DFT results

Compound; Symmetry; System; Theory; Remark; Result; experiment
MoO₃-II; -; 2D sheet, thickness 1 layer; r²SCAN+rVV10; -; ionization energy 8.9 eV; MoO3 (Pnma): ionisation energy = 9.5 eV
K₂Hg₃Ge₂S₈; C2, no. 5; -; DFT (PBEsol); -; "length of lattice vector a 9.643 Å; length of lattice vector b 8.315 Å; c 9.652 Å; conventional unit-cell parameter β 94.33 deg"; a = 9.595, b = 8.361, c = 9.664 Å (single crystal, 293 K, single-crystal X-ray diffraction, on the paper's own axes)
Ga₄AlP₄As; R3m, no. 160; -; SevenNet-l3i5 (machine-learned potential); -; incompressibility 71 GPa; -
SrMn₂As₂; P3̄m1, no. 164; substitutional germanium on the arsenic site, 1 out of 12; DFT (PBEsol); not the ground state; "DOS near EF (about ±0.4 eV) 0.800 states/eV per atom; spin polarisation in the vicinity of the Fermi level -9.56 %; net μ_spin per cell 27.98 μ_B; maximum atom-resolved spin moment 2.583 μ_B"; -
TaNb₂HfC₃; R3m, no. 160; -; DFT (PBE); -; "length of lattice vector a 3.170 Å; c 31.07 Å"; -
Cd₆S₅Te; P3m1, no. 156; substitutional lithium on the cadmium site (site 4 of 6), 16.7% Li doping; LDA (VWN); -; "calculated width of the largest electronic gap close to EF 0.681 eV; calculated occupied-unoccupied gap 0.000 eV"; -
ZrSn₂S₆; -; substitutional antimony on the tin site in a sheet, 1 out of 6; DFT (PBEsol); doubtful; "net μ_spin per cell 0.007 μ_B; maximum atom-resolved spin moment 0.001 μ_B"; -
IrCu₄Al₅; P4/m, no. 83; neutral copper vacancy, supercell size: 30 atoms, reference: pure elements; revPBE; doubtful: it includes the strain energy of another functional's geometry; formation energy 0.1 eV; -
Mg₃CdZn₂O₆; P3m1, no. 156; substitutional nitrogen on the oxygen site (next to 3 Cd and 1 Mg), 16.7% N doping; DFT-LDA; doubtful; c 15.96 Å; -
TiS₂(100) surface; Pca2₁, no. 29; 12.2 Å thick; r2SCAN meta-GGA; -; surface energy σ 0.8 J/m²; -
Nb2CN; Pmmn; (001) surface, 6.3 Å film; DFT (PBE); -; DOS near EF (about ±0.2 eV) 0.542 states/eV per atom; -
ScGa₃O₆; Cm, no. 8; neutral oxygen vacancy (next to 2 Ga and 1 Sc), supercell size: 30 atoms, reference: pure elements; r2SCAN meta-GGA; doubtful: it includes the strain energy of another functional's geometry; formation energy 5.3 eV; -
Au; -; -; SevenNet-l3i5 (machine-learned potential); -; "arithmetic mean of the Voigt and Reuss shear moduli 9.85 GPa; Young's modulus E in the Hill approximation 28.87 GPa; elastic modulus C11 154.2 GPa; elastic modulus C12 131.5 GPa; elastic modulus C44 8.96 GPa; VRH Poisson's ratio 0.465"; shear modulus = 28 GPa (fcc, polycrystal), Young's modulus = 79 GPa (fcc, 293 K, annealed), C11 = 192.9 GPa (fcc, single crystal, 298 K, adiabatic), C12 = 157 GPa (fcc, single crystal, 298 K), C44 = 42 GPa (fcc), Poisson's ratio = 0.42
Ti₂Mo₂CN(100) surface; I4̄m2, no. 119; 6.3 Å thick; r²SCAN+rVV10; doubtful: it includes the strain energy of another functional's geometry; surface energy σ 2.3 J/m²; -
BaSnF4; P4/nmm; sheet, 1 layer; PBE+D3; -; ionization energy 5.6 eV; -
Ga₅AlAs₆; P1, no. 1; neutral aluminum antisite on the gallium site (site 3 of 5), supercell size: 24 atoms, reference: pure elements; WC; doubtful: it includes the strain energy of another functional's geometry; formation energy -0.3 eV; -
ordered ZnSe₀.₅Te₀.₅; P3m1, no. 156; -; DFT (PBE); -; "length of lattice vector a 4.204 Å; c 20.67 Å"; -
Sr₂ZrPbO₆; P4/mbm, no. 127; -; DFT (PBE); -; formation energy per atom -2.5 eV per atom; -
ilmenite-type NaNbO₃(101̄1) surface; -; 8.9 Å thick; HSE06+D3(BJ); -; calculated band gap 5.3 eV; bulk NaNbO3 (Pbcm): band gap = 3.4 eV (approximate typical value)
6R-TaS₂; R3m, no. 160; neutral sulfur vacancy (site 1 of 4), supercell of 24 atoms, under tantalum-rich conditions; PET-MAD-S 1.6 (machine-learned potential); doubtful: it includes the strain energy of another functional's geometry; formation energy 1.5 eV; -
SnS₂; -; neutral tin vacancy in a sheet, supercell of 36 atoms, under tin-rich conditions; DFT (PBE); doubtful: it includes the strain energy of another functional's geometry; formation energy 3.6 eV; -
HfZrTiN3; Imm2; neutral Zr-on-Hf antisite, 30-atom cell; r²SCAN+SOC; -; DOS near EF (about ±0.4 eV) 0.382 states/eV per atom; -
HfSiO4; P21/m; -; DFT (PBE); doubtful: it includes the strain energy of another functional's geometry; formation energy per atom -2.9 eV per atom; HfSiO4 (I41/amd): formation enthalpy = -2050 kJ/mol (powder, 298 K, drop solution calorimetry)
InB₅N₆; Cm, no. 8; -; r2SCAN meta-GGA; -; calculated band gap 1.0 eV; -